First-principles data

monoclinic TaW2MoSi8 [No. 10] was studied in PET-MAD-S 1.6 (machine-learned potential), where its lowest optical phonon at the zone centre (negative if imaginary) equals 135.5 cm⁻¹. tetragonal SnP [No. 107] (biaxial ε_∥ = -2%, (001) plane) was studied in DFT (PBE), where its lattice constant a equals 3.790 Å, its lattice constant c equals 6.179 Å, its density equals 5.600 g/cm³, its mean distance to the nearest neighbour equals 2.630 Å, its shortest distance from P to its first shell of neighbours equals 2.630 Å and its longest distance from P to its first shell of neighbours equals 2.719 Å. Measurements on SnP (GeP type, tetragonal, I4mm) find a density of 5.68 g/cm³ (high-pressure phase quenched to ambient, powder X-ray diffraction). Measurements on unstrained SnP (I4mm) find a = 3.831, c = 5.963 Å. rhombohedral RbSbF6 [No. 148] (biaxial ε_∥ = +1.2%, (10-10) plane) was studied in AM05, where its volume equals 18.1 Å³ per atom. Within DFT (PBE), alpha-quartz SiO2 [P3221] (at 1.5 GPa) (remark: doubtful) is found to have a hole mass (harmonic mean over directions) of 3.188 m_e. Within AM05, InAlN2 [P3m1] (+1.5% biaxial strain in the (0001) plane, other dimensions held) is found to have a hole mass (harmonic mean over directions) of 0.376 m_e. cubic MnIrNiIn [No. 216] was studied in revTPSS, where its net magnetic moment equals 1.16 μB per atom. Within DFT (PBEsol), monoclinic Sc3AlO6 [No. 8] (at the lattice parameters of Ga3AlO6) (remark: doubtful) is found to have a hole mass (harmonic mean over directions) of 2.307 m_e. Within PET-OMat-S (machine-learned potential), trigonal Pb3CGe2 [No. 156] is found to have a bulk modulus of 42 GPa. trigonal LaYO3 [No. 164] (biaxial ε_∥ = +0.5%, (10-10) plane) was studied in MACE-MPA-0 (machine-learned potential), where its energy relative to the unstrained cell equals 0.140 meV/atom and its mean in-plane stress, positive in tension equals 0.309 GPa. Bi2Al4O9 [Pbam] (+2% uniaxial strain along [010]) was studied in DFT (PBE), where its calculated band gap equals 2.84 eV. trigonal Mo2SSe2Te [No. 156] was studied in PBE0, where its calculated smallest direct gap equals 1.934 eV. tetragonal Sn2BiNbO6 [No. 123] was studied in DFT (PBE), where its density of states within about 0.2 eV of the Fermi level equals 0.204 states/eV per atom.